First-principles data

Cu2AlBS4 in P222_1, treated as non-magnetic by r²SCAN+rVV10 => E_f -0.7 eV/atom
AlTeBr in P2_1/c by r²SCAN+rVV10 => mean atomic volume 32 A^3/atom
ScGa3P4 in P-43m by HSE => calculated min. direct gap 2.19 eV, calculated density 3.58 g cm⁻³, energy relative to competing phases 220 meV/atom
AgYSe2 in R-3m by HSE => calculated min. direct gap 2.99 eV
As4S3 in R3 by r²SCAN => mean atomic volume 25 A^3/atom [measured: As4S3 (Pnma): volume = 26.08 Å³/atom (diffraction)]
CsCr2F6 in Imma by r²SCAN+rVV10 => calculated density 4.13 g cm⁻³, energy relative to competing phases 11 meV/atom, atomization energy per atom 4.57 eV/atom, density of states at the Fermi level 0.32 per eV per atom
spinel LiCr2O4 by r²SCAN+U => E_f -2.3 eV/atom
AgBiTe2 in P3m1 by GGA-PBEsol => E_f -0.1 eV/atom
LiMnFe2S4 in I-42m by r²SCAN => largest local moment 4.04 Bohr magnetons
Ba4CoTaO8 in Cmmm by PBEsol+DMFT at 600 K => share of the density of states projected onto magnetic ions at the poorer edge of that gap 12 %
Y2Si2O7 in P21/c by r²SCAN => calculated density 4.54 g cm⁻³, energy relative to competing phases 31 meV/atom, atomization energy per atom 6.88 eV/atom [measured: Y2Si2O7 (phase not stated): density = 4.06 g/cm³]
Se6Br4 in C2/m by r²SCAN+D4 => mean atomic volume 32 A^3/atom
KMnO2 in P-4m2 by r²SCAN => E_f -1.7 eV/atom
MgBe5P4 in P2/m by r²SCAN => net spin moment 0.0 Bohr magnetons per atom
MgSiF6 in P312 by r²SCAN => mean atomic volume 10 A^3/atom
FeP2O7 in P2_1 by r²SCAN+U => calculated density 2.81 g cm⁻³